tetragonal Al₂Rh₄FeCd (P4/mmm) by MACE-MPA-0 (machine-learned potential) -> frequency of the lowest Γ-point optical mode (negative values denote imaginary frequencies) 109.9 cm⁻¹
Ca2PdAu3Al2 (P3m1) by HSE06 -> computed electronic band gap 0.0 eV
triclinic C₁₁H₁₅CuCl₂N₂O₂ (P1), keeping the C₁₁H₁₅AuCl₂N₂O₂ lattice by rVV10 (remark: doubtful: the cell isn't fully relaxed) -> computed electronic band gap 0.5 eV
beta-silver aluminate by HSE06 -> computed electronic band gap 2.4 eV [expt.: band gap 2.95 eV (orthorhombic β)]
cubic SnCr (P2₁3) by v2-sregTM (remark: not the ground state) -> DOS within ~0.2 eV of EF 0.661 states/eV per atom, spin polarization near the Fermi level -48.32 %, maximum local spin moment 2.021 Bohr magnetons
monoclinic C₆Cl₂N₂S₄ (P2₁/c), at 6 gigapascals by r²SCAN+D3(BJ) -> length of lattice vector a 3.431 angstrom, unit cell dimension b 7.417 angstrom, c-axis length 15.11 angstrom, ρ 2.619 g/cm³, mean distance to the closest neighbouring atom 1.484 angstrom, minimum first-shell distance around S 1.625 angstrom [expt.: C6Cl2N2S4 (P21/c): a = 3.85, b = 7.958, c = 15.528 Å (293 K, X-ray diffraction, on the paper's own axes)]
rhombohedral BiLaZn₂O₆ (R3̄), applied [112̄0]–[11̄00] shear of +1.8% by r²SCAN -> CBM effective mass 0.49 m_e
Ga5N2P2As (Imm2) by MACE-MPA-0 (machine-learned potential) -> frequency of the lowest Γ-point optical mode (negative values denote imaginary frequencies) 61.52 cm⁻¹
monoclinic ordered GaI₀.₅Br₀.₅ (C2/m) by HSE06+D3 -> length of lattice vector a 8.924 angstrom, unit cell dimension b 4.623 angstrom, c-axis length 14.34 angstrom, ρ 4.016 g/cm³, mean distance to the closest neighbouring atom 2.563 angstrom, conventional unit-cell parameter β 104.5 deg
trigonal Co₄Cu₂AgIr (P3m1) by LDA -> net magnetization 0.9 μ_B/atom
orthorhombic GaKOTe (Pmm2) by r²SCAN+D4 (remark: doubtful: it includes the strain energy of another functional's geometry) -> heat of formation -1.1 eV atom⁻¹
monoclinic UCsO₃Br (P2₁/m), uniaxial [010] strain of +3% by LDA+SOC -> computed electronic band gap 1.4 eV
Mn2InGe (P4/mmm) by PBEsol -> volume per atom 14 Å^3/atom
monoclinic Sc₆Te₂S (C2/m) by PET-OMat-S (machine-learned potential) -> frequency of the lowest Γ-point optical mode (negative values denote imaginary frequencies) 76.60 cm⁻¹
triclinic C₁₉Cr₂Fe₃O₁₉Sb₂ (P1̄), ε = -3% along [010], all other strain components zero by r²SCAN (remark: doubtful) -> hole effective mass (harmonic mean over directions) 3.959 m_e
monoclinic gallium(III) sulfide (Cm), ε = +1.6% along [001], all other strain components zero by GLLB-SC -> computed Eg^dir 2.937 eV [expt.: unstrained Ga2S3 (Cc): band gap 3.2 eV]
orthorhombic ordered Ba₀.₅Ca₀.₅Ag₂GeS₄ (P222) by r²SCAN -> heat of formation -0.9 eV atom⁻¹
hexagonal In₂CuSnNi₂ (P6̄m2) by PBEsol -> volume per atom 17 Å^3/atom
UPt4B (P6/mmm) by PET-OMat-S (machine-learned potential) -> volume per atom 16 Å^3/atom
tetragonal GaBN₂ (P4̄m2) by MACE-MPA-0 (machine-learned potential) -> heat of formation -0.6 eV atom⁻¹
CoNi2Zn (P4/mmm) by LDA -> DOS within ~0.2 eV of EF 1.379 states/eV per atom, average Fermi velocity 2.001 10⁵ m/s, spin polarization near the Fermi level -64.72 %, GH 72.72 GPa, Young's modulus (Voigt–Reuss–Hill average) 196.3 GPa, elastic stiffness constant C11 254.1 GPa
VGaF3 (Pm-3m), +2% biaxial strain in the (001) plane by PBEsol+U -> net magnetization 0.0 μ_B/atom
LiNiNO4 (Pnma) by PBE+U -> heat of formation -1.2 eV atom⁻¹
rhombohedral Y₃O₂ (R3̄m) by MACE-MPA-0 (machine-learned potential) -> heat of formation -2.3 eV atom⁻¹
triclinic Al₂SSeTe (P1), ordered, space group P1, 52% unlike pairs by HSE06 -> strong optical absorption onset E_onset at 10 μm⁻¹ 3.976 eV, spectral reflectance at 589 nm 18.47 %, index of refraction at 589 nm 2.508, extinction coefficient κ (λ = 589 nm) 0.000, index of refraction at 193 nm 2.460, extinction coefficient κ (λ = 193 nm) 1.960
tetragonal CdNi₆Ta (P4/mmm), (001)-plane biaxial strain: -2% by BEEF-vdW -> computed electronic band gap 0.0 eV
tetragonal NbCs₃O₄ (I4̄2m) by SevenNet-l3i5 (machine-learned potential) -> heat of formation -2.1 eV atom⁻¹
triclinic MnAgPO₅ (P1̄) by PBEsol -> volume per atom 11 Å^3/atom
orthorhombic Cu₃Co₄Fe (Pmmm), +3% biaxial strain parallel to (100), zero out-of-plane strain by EAM (force field) -> E_strained − E_unstrained 17.07 meV/atom, avg. in-plane stress (+ = tension) 7.446 GPa
rhombohedral ordered Ge₀.₁₂₅Si₀.₈₇₅ (R3̄m), (0001)-plane biaxial strain: +2.4% by vdW-DF3-opt2 -> volume per atom 23 Å^3/atom
monoclinic CuAuK₂Se₂ (C2/m), keeping the Rb₂AuCuSe₂ lattice by PBEsol -> GH 6.04 GPa, Young's modulus (Voigt–Reuss–Hill average) 15.35 GPa, νH 0.270, longitudinal sound speed in the polycrystalline material 2.156 km s⁻¹, isotropic aggregate VS 1.210 km s⁻¹
rhombohedral Sb₃Te₄ (R3̄m), at 3 gigapascals by rev-vdW-DF2 -> DOS within ~0.2 eV of EF 0.485 states/eV per atom